Calculated properties

Task: estimate the r²SCAN result for LiGaAl2As2Se2 (space group Pmc2_1).
Answer: shear modulus of elasticity 28 GPa and E-modulus 71 GPa

Task: estimate the r²SCAN result for ZnGa2Sb2Te (space group Imm2).
Answer: average volume per atom 28.8 Å³ per atom

Q: What does r²SCAN+rVV10 give for NiAs2S4 (space group Pnma)?
A: The heat of formation is -0.25 eV atom⁻¹.

Q: What does r²SCAN+rVV10 give for CsCu2F6 (space group I4_1/amd)?
A: The computed band-gap energy is 0.00 eV.

Q: What does r²SCAN give for Ca2C (space group P4_2/mnm)?
A: The shear modulus of elasticity is 27 GPa and the E-modulus is 68 GPa.

Q: What does r²SCAN give for Ca2RhSi (space group P-1)?
A: The density ρ is 3.74 g cm⁻³, the E_compound − E_competing phases is 37 meV atom⁻¹, the cohesive energy per atom is 4.24 eV atom⁻¹ and the N(E_F) is 0.35 per eV per atom.

Task: estimate the r²SCAN result for Mn2HgCd (space group P4/mmm).
Answer: computed band-gap energy 0.00 eV

Task: estimate the r²SCANh result for NbO2 (space group C2/m).
Answer: average volume per atom 14.9 Å³ per atom
Measurements on NbO2 (I41/a) find a volume of 11.69 Å³/atom (diffraction).

Q: What does r²SCAN give for Ti3Ta3N5 (space group C2/m)?
A: The density ρ is 10.59 g cm⁻³, the E_compound − E_competing phases is 73 meV atom⁻¹, the cohesive energy per atom is 7.14 eV atom⁻¹ and the N(E_F) is 0.39 per eV per atom.

Q: What does diffusion Monte Carlo on cohesion (with LDA's fixed nodes, against r²SCAN+rVV10) give for Na2SeI6 (space group Fddd)?
A: The DMC correction to E_coh is -0.16 eV atom⁻¹.

Q: What does r²SCAN+U give for HfVO3 (space group R-3)?
A: The shear modulus of elasticity is 72 GPa and the E-modulus is 190 GPa.

Task: estimate the r²SCAN+rVV10 result for Rh2Si2Se (space group P2_1).
Answer: average volume per atom 17.4 Å³ per atom